Simulation summary

When BaFPZn (P4/nmm, No. 129) is calculated with GW (G0W0@PBEsol), the calculated band gap is 1.2 eV.

We ran DFT (r2SCAN) on Ni2Ge (Pnma) (-2% biaxial strain in the (100) plane) and found that its calculated band gap is 0.0 eV.

We ran HSE06@PBE on AlGaO$_3$ (R3c, No. 161) (-3% isotropic strain within the (0001) plane) and found that its calculated band gap is 5.8 eV. When AlGaO3 (alloy, R-3c) is measured, the band gap is 6.45 eV (film, XPS energy-loss onset).

When GeNi$_4$Si (P$\bar{6}$m2, No. 187) (using the Pd$_4$SiGe cell parameters) is calculated with DFT (PBE), the calculated band gap is 0.0 eV.